{"compound": "Ta-Nb-Cr-Mo compound TaNb2Cr2Mo", "space_group": "Cmmm", "system": "under biaxial strain of -2.4% in the (010) plane", "method": "SCAN", "calculated E_gap [eV]": 0.0}
{"compound": "Pb4HgTeSe4", "space_group": "I4/m", "method": "r2SCAN meta-GGA", "density of states within about 0.2 eV of the Fermi energy [states/eV per atom]": 0.125}
{"compound": "barium aluminum indium oxide Ba2AlInO5", "space_group": "Fmm2", "method": "r2SCAN meta-GGA", "density ρ [g/cm³]": 5.891, "mean nearest-neighbor separation [Å]": 2.052, "a-axis lattice constant [Å]": 7.821, "lattice parameter b [Å]": 8.369, "cell length c [Å]": 8.553, "average distance from In to its 5 nearest neighbors [Å]": 2.160}
{"compound": "HgIn2Se2Te2", "space_group": "P2", "method": "HSE12", "calculated E_gap [eV]": 1.4}
{"compound": "NNiSiY", "space_group": "P4/nmm", "method": "PET-OMAD-S (machine-learned potential)", "V/N [Å3/atom]": 13}
{"compound": "perovskite GdO3Sc", "system": "-3% [001] uniaxial strain", "method": "HSE06 hybrid DFT", "magnetic moment per atom [μ_B/atom]": 1.4}
{"compound": "tantalum niobium silicide Ta2NbSi", "space_group": "Ama2", "system": "under biaxial strain of +0.5% in the (010) plane", "method": "HSE06 hybrid DFT", "density of states within about 0.2 eV of the Fermi energy [states/eV per atom]": 0.775, "strain energy per atom [meV atom⁻¹]": 0.617, "mean in-plane stress (negative in compression) [GPa]": 1.398}
{"compound": "CNTaTi", "space_group": "P-6m2", "method": "DFT (PBEsol)", "magnetic moment per atom [μ_B/atom]": 0.0}
{"compound": "cesium magnesium silver selenide CsMgAgSe2", "space_group": "Cmme", "method": "vdW-DF-cx", "V/N [Å3/atom]": 29}
{"compound": "sinoite (N2OSi2)", "system": "under biaxial strain of +0.8% in the (100) plane", "method": "r2SCAN meta-GGA", "remark": "without LO-TO splitting", "highest-frequency Γ mode without LO–TO splitting [cm⁻¹]": 1084}
{"compound": "Sc-Ni-Al compound Sc2NiAl", "space_group": "P4/mmm", "system": "at the lattice parameters of Sc2NiIn", "method": "HSE06 hybrid DFT", "remark": "doubtful", "average electron speed at the Fermi level [10⁵ m/s]": 5.440}
{"compound": "β-AuTi3", "space_group": "Pm-3n", "method": "PET-OMAD-S (machine-learned potential)", "longitudinal wave speed cL in a polycrystal [km s⁻¹]": 5.161, "S-wave velocity of the polycrystalline material [km s⁻¹]": 2.919, "ΘD (elastic) [K]": 383.6}
{"compound": "Rh4AgLi", "space_group": "Pmmm", "system": "+1.2% shear strain between [010] and [001]", "method": "r2SCAN meta-GGA", "density of states within about 0.2 eV of the Fermi energy [states/eV per atom]": 1.107, "strain energy per atom [meV atom⁻¹]": 0.577, "shear component of the stress tensor [GPa]": 1.100}
{"compound": "lanthanum yttrium indium sulfide LaYIn2S6", "space_group": "Pmn21", "method": "r2SCAN meta-GGA", "εs": 22}
{"compound": "strontium platinum oxide Sr3PtO4", "space_group": "I4/mmm", "method": "SOGGA11", "formation energy [eV/atom]": -1.6}
{"compound": "cesium zinc phosphide CsZn4P3", "space_group": "P4/mmm", "system": "+1.2% [001] uniaxial strain", "method": "r2SCAN meta-GGA", "V/N [Å3/atom]": 22, "experiment": "unstrained CsZn4P3 (P4/mmm): volume = 21.56 Å³/atom (200 K, diffraction)"}